DFT results

Zn15PdTe15 (Pmn2_1) by r²SCANh -> V/N 28 Å3/atom
YFeNiSi2(116) slab (I-4m2) by r2SCAN -> surface formation energy 1.7 J/m^2
Hf3Ru2Pb2 (I4/mmm) by r2SCAN -> formation energy -0.4 eV/atom
hieratite (KSF) by r2SCAN -> V/N 14 Å3/atom [lab value: volume = 14.99 Å³/atom (diffraction)]
V4Au2C2N (P-3m1) by r2SCAN -> V/N 11 Å3/atom
MgFe2O3 (C2/c), gap: HSE06, wavelength: 589, thickness: 500 by an independent-particle absorption spectrum (r²SCAN+U, shifted to HSE06's gap) -> theoretical optical absorption edge minus bandgap 1.19 eV, optical constant n at 589 nm 2.10, birefringence (λ = 589 nm) 0.047 [lab value: MgFe2O3 (phase not stated): refractive index = 2.12 (at 589 nm)]
Ba4Zr4Al14Te (P-3m1) by r2SCAN -> bulk modulus B0 29 GPa
Hf6Pd16Si7 (Fm-3m), (110) surface by r2SCAN -> surface formation energy 1.8 J/m^2
La2YScO6 (P21/c), (211) surface by r2SCAN -> surface formation energy 1.2 J/m^2
Ni3Al2Ge (P-3m1), C_{i} center by r2SCAN -> E_bind (single C interstitial) -3.09 eV, change in cell volume induced by one extra carbon atom 11.3 Å^3, M_tot(host cell + one C atom) − M_tot(host cell) 0.00 Bohr magnetons
RhSiTe (P2_1/c) by r²SCAN+rVV10 -> V/N 19 Å3/atom
Cr3TeSe3 (P63/m) by r2SCAN -> largest atom-resolved magnetic moment 3.25 Bohr magnetons, volume magnetization μ0M 0.68 T, unsigned degree of spin polarisation at EF 100 %, energy change from FM to the most stable non-FM ordering 24 meV per magnetic atom
Mg4InPTe4 (P2_1) by HSE06 -> formation energy -0.9 eV/atom
Cu24Al7As (Pm-3m) by r2SCAN -> modulus of rigidity 48 GPa, elastic modulus 131 GPa
Zr3Zn (Pm-3n) by r2SCAN -> bulk modulus B0 100 GPa
RbHf9N10 (P-3m1) by r2SCAN -> energy above the convex hull of competing phases 31 meV per atom
Mg3Cu2(310) slab (P4_132) by LDA -> surface formation energy 1.1 J/m^2
rock-salt tantalum(IV) carbide(100) slab (Fm-3m), sites: 1 by RPA, on RPBE's structures -> F adsorption energy (RPA) -1.38 eV
LiAlSn2S4 (P-1) by HSE06+D3 -> V/N 21 Å3/atom
CaNd2Ga2O7(010) slab (Cc) by r2SCAN -> surface formation energy 1.3 J/m^2
Sb(BF4)F4 (Cmcm) by r²SCAN+rVV10 -> net magnetization 0.0 μB per atom
SnGe2O6 (P4_2/mnm) by r2SCAN -> EST(h⁺) 0.20 eV, self-trapped hole level depth 1.21 eV
LiBeSb (P6_3mc) by r2SCAN -> ρ_calc 4.50 g/cm^3, energy above the convex hull of competing phases 15 meV per atom, energy of cohesion 2.97 eV/atom
Sr6MgTh6F30 (R-3) by r²SCAN+rVV10 -> net magnetization 0.0 μB per atom
Sr2AlSbO6 (Fm-3m) by DD-r²SCANH with spin-orbit coupling -> theoretical electronic band gap 5.7 eV
TlIn3P4 (P-43m) by a learned potential, on slabs that it relaxed and DFT didn't -> area-weighted surface energy of the Wulff shape (MLIP-relaxed slabs, no DFT relaxation) 0.85 J/m^2, relative area of the predominant {hkl} family on the equilibrium crystal shape (ECS), from MLIP-optimized slabs without DFT reoptimization 86 %, equilibrium crystal shape (ECS) flatness (slabs relaxed by ML potential, not DFT) 1, equilibrium morphology elongation (slabs optimised with an ML potential, not with DFT) 1, sphericity Ψ of the Wulff construction from slabs optimized with a machine-learned interatomic potential and not with DFT 0.93
MnAg3In2 (Pm) by PBEsol -> formation energy 0.1 eV/atom
Li4TaN3 (Ibca) by r2SCAN -> net magnetization 0.0 μB per atom
Ca3SnO (P6_3/mmc) by HSE06 -> theoretical minimum vertical gap between the valence and conduction bands 0.80 eV, ρ_calc 3.70 g/cm^3
chalcopyrite BeSiAs2 by HSE06+D3 -> theoretical electronic band gap 1.6 eV
ScAlGe3O9 (P-1) by r2SCAN -> modulus of rigidity 106 GPa, elastic modulus 274 GPa
CsSc3O5 (Pnma) by r²SCAN+rVV10, with faces that a learned potential relaxed and DFT didn't -> 5 nm particle formation energy from slabs optimized with a machine learning potential rather than DFT -3.401 eV/atom